Simulation summary

[HSE06] tetragonal Ti6Mo2CuNi3 [I4mm, tetragonal]: calculated band gap = 0.00 eV
[HSE06] hexagonal ZrNiP [P63/mmc, hexagonal]: calculated band gap = 0.00 eV
[LDA] 8H-SiC, uniaxial strain ε = -3% along [1-100]: calculated band gap = 1.28 eV [observed: unstrained SiC (8H, P63mc): band gap 2.86 eV (indirect, exciton gap)]
[DD-r²SCANH] CuAu-ordered Ga0.5Al0.5N [P-4m2, tetragonal], P = 3 GPa: calculated band gap = 4.92 eV
[PBEsol+SOC] rock-salt GaTe [Fm-3m, cubic], +0.75% isotropic strain within the (001) plane: calculated band gap = 0.00 eV [observed: unstrained GaTe (layered, C2/m): band gap 1.8 eV (0 K)]
[HISS] tetragonal AlO [I4/mmm, tetragonal]: calculated band gap = 4.00 eV
[TPSSh] hexagonal ordered Mg0.5Zn0.5O [P63mc, hexagonal], P = 6 GPa: calculated band gap = 2.78 eV [observed: Mg0.5Zn0.5O (alloy): band gap 4.5 eV (film)]
[HSE06] cubic Sc3PtO [Pm-3m, cubic]: calculated band gap = 0.00 eV
[DD-r²SCANH] CsZn2GaSe4 [I222]: calculated band gap = 3.45 eV
[DD-PBE0] brownmillerite-type Sr2In2O5, +2.4% isotropic strain within the (100) plane: calculated band gap = 3.09 eV
[r²SCAN] LaAlO3 [P63/mmc]: calculated band gap = 4.02 eV [observed: LaAlO3 (R-3c): band gap 5.6 eV (single crystal, optical measurement)]
[DD-r²SCANH] rhombohedral LiSnF3 [R3m, rhombohedral]: calculated band gap = 6.26 eV
[PBEsol+D3(BJ)] tetragonal ordered K3Au2Br0.5Cl0.5 [I4/mmm, tetragonal]: calculated band gap = 0.27 eV
[r²SCAN+rVV10] trigonal VTi2SiC4 [P3m1, trigonal], [11-20] axis strained by -1.5%, remaining dimensions unchanged: calculated band gap = 0.00 eV
[PBEsol] AgZn2AlTe4 [I-42m], at 1.5 GPa: calculated band gap = 1.18 eV
[DD-RSH-CAM] tetragonal K2PBr5 [I4mm, tetragonal]: calculated band gap = 4.32 eV
[HSE06] monoclinic TiSi4C5 [Cm, monoclinic]: calculated band gap = 0.00 eV
[LDA] Sr2AuIn3 [Cm]: calculated band gap = 0.00 eV
[WC] BaMgPH [P3m1]: calculated band gap = 1.76 eV
[HSE06] trigonal ordered Ga0.5Al0.5As0.5Sb0.5 [P3m1, trigonal], (0001) in-plane biaxial strain of -3.6%, no out-of-plane cell relaxation: calculated band gap = 0.84 eV
[HSE12s] In2B5N6P [R3m]: calculated band gap = 0.00 eV
[HSE06] tetragonal Si5C3Ge2 [I-4m2, tetragonal], +1.6% isotropic strain within the (001) plane: calculated band gap = 0.00 eV
[MS-PBEl] rhombohedral MgTiN2 [R-3m, rhombohedral], P = 3 GPa: calculated band gap = 0.60 eV
[LAK] tetragonal BaAuInGe2 [I-4m2, tetragonal], with the lattice vectors of BaAuAgGe2: calculated band gap = 0.00 eV
[HISS] R-Nb2O5 [C2/m], -3% uniaxial strain along [001]: calculated band gap = 4.20 eV [observed: unstrained Nb2O5 (phase not stated): band gap 3.4 eV (approximate)]
[optB88-vdW] TaNb2Sb3 [Imm2]: calculated band gap = 0.00 eV
[mBEEF] tetragonal ordered In0.6Al0.4As [I-4m2, tetragonal]: calculated band gap = 0.84 eV
[WC] orthorhombic Cs2P2SO5 [Imm2, orthorhombic]: calculated band gap = 4.17 eV
[WC] cubic CaAgAs [F-43m, cubic], with the lattice vectors of CaAgSb: calculated band gap = 0.00 eV
[DD-r²SCANH] tetragonal GeS2 [I-42d, tetragonal], P = 2 GPa: calculated band gap = 3.74 eV [observed: GeS2 (phase not stated) at ambient pressure: band gap 3.4 eV]
[PBEsol+DMFT] Nb10SnPb [C2/m], -1.5% uniaxial strain along [100]: calculated band gap = 0.00 eV
[GW (G0W0 from r²SCAN)] orthorhombic Cd3S2Se [Cmc21, orthorhombic]: calculated band gap = 2.01 eV